First-principles data

compound & space group & case & functional & remark & result & observed \\
\hline
Ge$_7$Si$_9$ & Cm & - & LAK & - & calculated max. energy gap near E$_F$ 0.945 eV; calculated HOMO-LUMO energy gap ΔE$_{HL}$ 0.945 eV & - \\
CdZn$_2$SeTe$_2$ & Cm & - & SG4 & - & calculated max. energy gap near E$_F$ 0.676 eV; calculated HOMO-LUMO energy gap ΔE$_{HL}$ 0.676 eV & - \\
ScAl$_5$N$_6$ (scandium aluminum nitride) & P3m1 & neutral missing nitrogen atom ($\mathrm{v_{N}}$) (site 2 of 6), 48-atom host supercell & HSE06 & - & calculated max. energy gap near E$_F$ 1.344 eV; calculated HOMO-LUMO energy gap ΔE$_{HL}$ 0.794 eV; M$_{tot}$ per cell 1 μB; maximum spin magnetic moment on a single atom 0.088 μB & - \\
In7AlP7As & Pm & - & RS-DDH & - & calculated max. energy gap near E$_F$ 1.253 eV; calculated HOMO-LUMO energy gap ΔE$_{HL}$ 1.253 eV & - \\
Ge4SSe3 & Pc & - & DD-RSH-CAM & - & calculated max. energy gap near E$_F$ 1.403 eV; calculated HOMO-LUMO energy gap ΔE$_{HL}$ 1.403 eV & GeS0.25Se0.75 (alloy, Pnma): band gap = 1.27 eV (nanostructure, diffuse reflectance) \\
Pb$_2$SSe & P4/nmm & - & HSE06 & - & calculated max. energy gap near E$_F$ 0.793 eV; calculated HOMO-LUMO energy gap ΔE$_{HL}$ 0.793 eV & PbS0.5Se0.5 (alloy, Fm-3m): band gap = 0.33 eV (300 K) \\
Ba$_2$In$_2$O$_5$ (barium indium oxide) & C2/c & - & AM05 & - & calculated max. energy gap near E$_F$ 0.897 eV; calculated HOMO-LUMO energy gap ΔE$_{HL}$ 0.897 eV & Ba2In2O5 (Ima2): optical gap = 2.94 eV (at an unstated temperature, by diffuse reflectance spectroscopy, on a polycrystal) \\
Ga4Se3S & Pmc21 & P substituting for Se (site 3 of 3), 1 in 12 & rev-vdW-DF2 & - & calculated max. energy gap near E$_F$ 0.628 eV; calculated HOMO-LUMO energy gap ΔE$_{HL}$ 0.000 eV & - \\
Hg$_4$SSe$_2$Te & P1 & neutral missing selenium atom ($\mathrm{v_{Se}}$) (site 1 of 2), 32-atom host supercell & r2SCAN+D3(BJ)-ATM & - & calculated max. energy gap near E$_F$ 0.356 eV; calculated HOMO-LUMO energy gap ΔE$_{HL}$ 0.356 eV & - \\
Cd$_4$Hg$_2$SSe$_5$ & R3 & neutral missing cadmium atom ($\mathrm{v_{Cd}}$) (site 1 of 2), 24-atom host supercell & HSE06 & - & calculated max. energy gap near E$_F$ 0.953 eV; calculated HOMO-LUMO energy gap ΔE$_{HL}$ 0.000 eV & - \\
modified spinel Mg$_2$SiO$_4$ & - & manganese replacing magnesium ($\mathrm{Mn_{Mg}}$) (site 1 of 3), 1 out of 8 & DD-RSH-CAM & - & calculated max. energy gap near E$_F$ 7.688 eV; calculated HOMO-LUMO energy gap ΔE$_{HL}$ 7.688 eV; M$_{tot}$ per cell 5 μB; maximum spin magnetic moment on a single atom 4.485 μB & undoped Mg2SiO4 (forsterite, Pnma): band gap = 7.8 eV \\
rhombohedral LaGaO$_3$ & - & europium replacing lanthanum ($\mathrm{Eu_{La}}$), 1 out of 8 & HSE06 & - & calculated max. energy gap near E$_F$ 3.505 eV; calculated HOMO-LUMO energy gap ΔE$_{HL}$ 2.069 eV; M$_{tot}$ per cell 6 μB; maximum spin magnetic moment on a single atom 5.920 μB & undoped LaGaO3 (orthorhombic perovskite, Pnma): band gap = 4.4 eV \\
Al4ZrTiO10 & Amm2 & neutral Al vacancy (site 1 of 2), 48-atom cell & r²SCAN & doubtful & calculated max. energy gap near E$_F$ 2.487 eV & - \\
Hf$_2$S$_3$Se & P3m1 & neutral missing sulfur atom ($\mathrm{v_{S}}$) (site 3 of 3), 24-atom host supercell & HSE12 & doubtful & calculated max. energy gap near E$_F$ 0.652 eV; M$_{tot}$ per cell 0.500 μB; maximum spin magnetic moment on a single atom 0.041 μB & - \\
MgHgZn$_2$Te$_4$ (magnesium mercury zinc telluride) & P3m1 & neutral zinc-on-mercury antisite defect ($\mathrm{Zn_{Hg}}$), 32-atom host supercell & DD-PBE0+SOC & - & calculated max. energy gap near E$_F$ 1.107 eV; calculated HOMO-LUMO energy gap ΔE$_{HL}$ 1.107 eV & - \\
ZrSnS$_4$ (zirconium tin sulfide) & - & nanosheet & PBEsol & - & calculated max. energy gap near E$_F$ 0.215 eV; calculated HOMO-LUMO energy gap ΔE$_{HL}$ 0.215 eV & - \\
Ba$_2$BiNbO$_6$ (barium bismuth niobium oxide) & C2/m & antimony replacing bismuth ($\mathrm{Sb_{Bi}}$), 1 out of 4 & rev-vdW-DF2 & - & calculated max. energy gap near E$_F$ 2.248 eV; calculated HOMO-LUMO energy gap ΔE$_{HL}$ 2.248 eV & Ba2BiNbO6 (double perovskite, R-3): band gap = 2.8 eV (film, 300 K, UV-vis-NIR absorption) \\
Cs$_2$ZnPo$_2$ & C2/c & cadmium replacing zinc ($\mathrm{Cd_{Zn}}$), 1 out of 6 & HSE06 & - & calculated max. energy gap near E$_F$ 2.167 eV; calculated HOMO-LUMO energy gap ΔE$_{HL}$ 2.167 eV & - \\
CaCuAs (calcium copper arsenide) & P6$_3$/mmc & - & HSE06 & - & calculated max. energy gap near E$_F$ 0.659 eV; calculated HOMO-LUMO energy gap ΔE$_{HL}$ 0.659 eV & - \\
Cd$_3$ZnSe$_2$Te$_2$ & R3m & phosphorus replacing selenium ($\mathrm{P_{Se}}$) (site 1 of 2), 1 out of 8 & HSE06 & - & calculated max. energy gap near E$_F$ 1.268 eV; calculated HOMO-LUMO energy gap ΔE$_{HL}$ 0.000 eV & - \\
Cs2MoF5 & P4/mmm & neutral Cs interstitial, 32-atom cell & r²SCAN & - & calculated max. energy gap near E$_F$ 2.442 eV; calculated HOMO-LUMO energy gap ΔE$_{HL}$ 0.000 eV & - \\
ScZn$_3$AlO$_6$ (scandium zinc aluminum oxide) & R3m & neutral missing oxygen atom ($\mathrm{v_{O}}$) (site 6 of 6), 33-atom host supercell & PBEsol+U & doubtful & calculated max. energy gap near E$_F$ 1.133 eV & - \\
SnSb$_2$Te$_4$ & R-3m & yttrium replacing antimony ($\mathrm{Y_{Sb}}$), 12.5% Y-doped & HSE06 & - & calculated max. energy gap near E$_F$ 0.877 eV; calculated HOMO-LUMO energy gap ΔE$_{HL}$ 0.877 eV & - \\
Ba$_2$Ag$_2$S$_2$Se & P-1 & tellurium replacing sulfur ($\mathrm{Te_{S}}$), 1 out of 10 & r²SCAN & - & calculated max. energy gap near E$_F$ 1.430 eV; calculated HOMO-LUMO energy gap ΔE$_{HL}$ 1.430 eV & - \\
Ga$_6$Al$_2$P$_3$As$_5$ & Pm & neutral missing arsenic atom ($\mathrm{v_{As}}$) (site 1 of 5), 32-atom host supercell & HSE06 & doubtful: the run may have ended in a false, metastable or unconverged electronic or spin state & calculated max. energy gap near E$_F$ 0.576 eV; M$_{tot}$ per cell 0.000 μB; maximum spin magnetic moment on a single atom 0.000 μB & - \\
Rb2ThCl2I4 & C2/m & neutral I-on-Cl antisite, 36-atom cell & HSE06 & - & calculated max. energy gap near E$_F$ 4.162 eV; calculated HOMO-LUMO energy gap ΔE$_{HL}$ 4.162 eV & - \\
wurtzite-derived MgGeN$_2$ & - & arsenic replacing magnesium ($\mathrm{As_{Mg}}$), 12.5% As-doped & r2SCAN+rVV10 & - & calculated max. energy gap near E$_F$ 0.869 eV; calculated HOMO-LUMO energy gap ΔE$_{HL}$ 0.869 eV & MgGeN2 (Pna21): band gap = 4.28 eV (film, optical transmittance) \\
chalcopyrite CuAlSe2 & I-42d & As substituting for Cu, 25% As & DSH & - & calculated max. energy gap near E$_F$ 1.694 eV; calculated HOMO-LUMO energy gap ΔE$_{HL}$ 1.694 eV & undoped CuAlSe2 (I-42d): band gap = 2.67 eV (direct) \\
In7P3As4 & R3 & O substituting for P, 1 in 6 & HSE06 & - & calculated max. energy gap near E$_F$ 0.317 eV; calculated HOMO-LUMO energy gap ΔE$_{HL}$ 0.000 eV & - \\
LaHCl2 & P63/mmc & - & r2SCAN+D3(BJ) & - & calculated max. energy gap near E$_F$ 4.640 eV; calculated HOMO-LUMO energy gap ΔE$_{HL}$ 4.640 eV & - \\
GaS$_2$ (gallium sulfide) & P-1 & cadmium replacing gallium ($\mathrm{Cd_{Ga}}$), 1 out of 12 & optPBE-vdW & - & calculated max. energy gap near E$_F$ 0.878 eV; calculated HOMO-LUMO energy gap ΔE$_{HL}$ 0.086 eV & - \\
CoBiAsO$_5$ & P-1 & antimony replacing bismuth ($\mathrm{Sb_{Bi}}$), 1 out of 4 & HISS & - & calculated max. energy gap near E$_F$ 4.860 eV; calculated HOMO-LUMO energy gap ΔE$_{HL}$ 4.860 eV; M$_{tot}$ per cell 12 μB; maximum spin magnetic moment on a single atom 2.716 μB & - \\